Simulation summary

crystal, symmetry, functional, remark, net magnetization [μ_B/atom], expt.
Zn8In8Al7BO32, Fmm2, r2SCANh, -, 0.00, -
La₈Hf₁₅Ir₁₆Cu, P-4m2, DFT (PBEsol), -, 0.00, -
CsKGeS₂, P-1, r2SCAN+rVV10, -, 0.00, -
VMnB₃, Cmcm, r2SCAN meta-GGA, -, 0.00, -
Hf2Zr6N, P-3m1, r2SCAN meta-GGA, -, 0.00, -
ZnNi₂O₄, I4₁/a, r2SCAN meta-GGA, -, 0.29, -
Ni₄Ga₃Si, Im-3m, r2SCAN meta-GGA, -, 0.00, -
Ba₂PtSb₂, C2/m, r2SCAN+rVV10, -, 0.00, -
Re₂Fe₇, C2/m, r2SCAN meta-GGA, -, 1.84, -
tetragonal TlSe, I4/mcm, r2SCAN+rVV10, -, 0.00, -
Sc₇NbB₁₆, P6/mmm, r2SCAN meta-GGA, -, 0.00, -
Th₅OsPt₄, I4/m, r2SCAN+rVV10, -, 0.00, -
tetragonal V₂O(PO₄), -, r2SCAN meta-GGA, -, 0.62, "VP0.5O2.5 (alloy, C2/c): saturation moment per atom = 0.0775 μB (2 K, magnetisation)"
Ba₂Cu₂Al, R-3m, r2SCAN meta-GGA, the magnetic order is undecided, 0.07, -
Bi7Ta3O18, C2/m, r2SCAN meta-GGA, -, 0.00, -
BaCu₂Ga₂, C2/c, r2SCAN meta-GGA, -, 0.00, -
Sc₃TlN, Pm-3m, r2SCAN meta-GGA, -, 0.00, -
Ca16Mg7TiBi16, P1, r2SCAN+rVV10, the magnetic order is undecided, 0.05, -
Bi₅Fe₂O₁₂, C2/m, r2SCAN+rVV10, -, 0.00, -
rubidium trimolybdate, C2/c, r2SCAN meta-GGA, -, 0.00, -
LiSiB, F-43m, HSE06 hybrid DFT, -, 0.00, -
Cs₂Mo₉Te₁₀, R-3, r2SCAN meta-GGA, -, 0.00, -
Ta₂CBi, P6₃/mmc, r2SCAN meta-GGA, -, 0.00, -
MnMo₂Te₄, C2/m, r2SCAN+rVV10, -, 0.00, -
AsTeSe₂, P1, r2SCAN+rVV10, -, 0.00, -
CsGdMgTe₃, Cmcm, r2SCAN meta-GGA, -, 0.00, -
La₄Bi₂O, I4/mmm, r2SCAN+rVV10, -, 0.00, -
Mg₁₅MnSi₈O₃₂, R-3m, r2SCAN0, the magnetic order is undecided, 0.09, -
lithium orthothiosilicate, Cmcm, r2SCAN+rVV10, -, 0.00, -
iron(II) aluminate, I4₁/amd, r2SCAN+U, -, 0.00, -
TlAgPbAs₂S₅, P-1, r2SCAN meta-GGA, -, 0.00, -
CsBiSiS₄, P2₁/c, r2SCAN+rVV10, -, 0.00, -